Simulation summary

compound & space group & case & theory & result & experimental value \\
\hline
TaW$_{2}$Nb & Pmmm, no. 47 & - & DFT-PBE & volume 17.0 A^3/atom & - \\
dibarium nitride & R$\bar{3}$m, no. 166 & (0001)-plane biaxial strain: +2.4% & DFT-r2SCAN & calculated E$_{g}$ 0.00 eV & unstrained Ba2N (R-3m): band gap 0 eV (metallic, no gap) \\